Calculated properties

Compound	Space group	Case	expt.	Method	Result
layered perovskite LiLaTiO4	-	(100) face, 3.8 Å film	-	r2SCAN	calculated direct gap Eg,dir 4.019 eV
Al3GaO6	R3	neutral O vacancy (site 1 of 2), 40-atom cell	Al3GaO6 (alloy, R-3c): band gap = 7.88 eV (film, XPS energy-loss onset)	PBE0@PBE	calculated maximum bandgap in the neighbourhood of the Fermi energy 4.795 eV; calculated energy separation between the highest filled and lowest empty states 4.795 eV
anti-ThCr2Si2-type La2BiO2	-	(101) face, 11.6 Å film	-	SevenNet-0 (machine-learned potential)	surface energy per unit area 0.5 J m-2
argutite (germanium(IV) oxide)	-	neutral O vacancy, 24-atom cell, Ge-rich	-	MACE-MPA-0 (machine-learned potential)	ΔEf 1.8 eV
beta-InGaO3	-	(100) face, 6.5 Å film	bulk InGaO3 (β-Ga2O3 type, C2/m): band gap = 3.3 eV (approximate)	PBE	calculated electronic band gap 1.8 eV
potassium aluminum telluride (KAlTe2)	No. 140	-	-	PET-OMAD-S (machine-learned potential)	frequency of the highest optical mode at Γ in the computed cell 331.8 cm-1
Si2GeN4	P21/m	(010) surface, 5.9 Å film	-	PET-OMAD-S (machine-learned potential)	surface energy per unit area 2.5 J m-2
cesium rubidium potassium selenide (CsRbK2Se6)	No. 8	-	-	PET-OMat-S+D3(BJ) (machine-learned potential)	incompressibility 17 GPa